BaMgSbF [P4/nmm]; TASK; calculated VBM–CBM gap 2.20 eV
magnesium cadmium zinc selenide (Mg2CdZn3Se6) [P3m1]; r2SCAN; frequency of the lowest Γ-point optical mode (negative values denote imaginary frequencies) 25.13 cm⁻¹; relative permittivity εr (electronic contribution, averaged over directions) 5.562; static refractive index n(0) averaged over directions 2.358
ordered Sr0.5Ca0.5S [P4/mmm]; PBEsol on HSE06 bands with spin–orbit coupling; electron mobility averaged over all directions at room temperature 52.81 cm2/V·s; electron mobility in the ab plane at room temperature 52.85 cm2/V·s; mobility of electrons parallel to the c axis at room temperature 52.72 cm2/V·s; mean electron mobility in the plane of strain at room temperature 52.85 cm2/V·s; out-of-plane electron mobility at room temperature under in-plane strain 52.72 cm2/V·s
intermetallic Mg2AgAl [P6_3/mmc]; EAM (force field); volume 21.0 A^3/atom
MgCu2GeTe4 [I-42m]; revTPSS; calculated VBM–CBM gap 0.24 eV
ordered Cd0.2Zn0.8Se0.2Te0.8 [R3m]; AM05 (remark: doubtful: it includes the strain energy of another functional's geometry); heat of formation -0.43 eV atom⁻¹
mercury bismuth phosphide (HgBiP) [R3m]; PBEsol; heat of formation 0.15 eV atom⁻¹
MgGeN2 [R-3m]; PBEsol; κL perpendicular to c at room temperature 21.10 W/mK; c-axis component of the lattice thermal conductivity tensor at room temperature 15.32 W/mK
hafnium zirconium lithium nitride (Hf2ZrLiN) [P4/mmm]; r2SCAN-L; heat of formation -0.59 eV atom⁻¹
AlP [P-6m2]; PBEsol; calculated VBM–CBM gap 0.00 eV [measured: AlP (phase not stated): band gap = 2.5 eV (at 0 or 4 K)]
Al3GaSiO8 [Cm]; PBEsol; heat of formation -2.76 eV atom⁻¹
intermetallic MnPt2Ga [P4/mmm]; SevenNet-0 (machine-learned potential) (remark: not the ground state); polycrystalline shear modulus in the Voigt-Reuss-Hill approximation 16.85 GPa; Young's modulus (Voigt–Reuss–Hill average) 48.86 GPa; elastic tensor component C11 220.4 GPa; elastic tensor component C12 146.4 GPa; elastic tensor component C13 133.2 GPa; elastic tensor component C33 209.4 GPa
chromium iron silicide (CrFe2Si) [I4/mmm]; r2SCAN (remark: doubtful); net spin moment 0.50 μB per atom [measured: CrFe2Si (Fm-3m): saturation moment per atom = 0.5125 μB (polycrystal, 5 K, saturation magnetisation)]
chalcopyrite BeGeN2; SevenNet-0 (machine-learned potential); heat of formation -0.68 eV atom⁻¹
Cd3ZnTe4 [Pmm2]; HSE06; volume 33.7 A^3/atom
Sr2CoAuN [P4/mmm]; PBEsol; electronic DOS in a window of about ±0.2 eV centered on the Fermi energy 0.429 states/eV per atom; polycrystalline shear modulus in the Voigt-Reuss-Hill approximation 40.70 GPa; Young's modulus (Voigt–Reuss–Hill average) 103.9 GPa; elastic tensor component C11 131.1 GPa; elastic tensor component C12 28.40 GPa; elastic tensor component C13 33.80 GPa
intermetallic Ba2Ag2Al [Immm], same cell size and shape as Sr2Ag2Al; PBEsol; electronic DOS in a window of about ±0.2 eV centered on the Fermi energy 0.639 states/eV per atom
potassium iridium sulfide (KIrS2) [P-3m1]; LDA (VWN); mh* (harmonic average over directions) 0.915 m0
FeB-type HfSi, pressurized to 5 GPa; r2SCAN; electronic DOS in a window of about ±0.2 eV centered on the Fermi energy 0.200 states/eV per atom
β-ZrSi [Cmcm], +2.4% [010] uniaxial strain; HSE06; calculated VBM–CBM gap 0.00 eV [measured: unstrained ZrSi (B27, Pnma): band gap = 0 eV (metallic, no gap)]
ordered Si0.5Ge0.5N [Pmn2_1]; LDA; volume 13.2 A^3/atom
hafnium titanium silicide (HfTiSi) [I4/mmm]; HSE06 (remark: without LO-TO splitting); ω_max(Γ) 355 cm⁻¹
intermetallic WPd2Ag [P4/mmm]; PBEsol; bulk modulus K 198 GPa
Zr3TiSi4 [Pm]; r2SCAN+SOC; volume 17.0 A^3/atom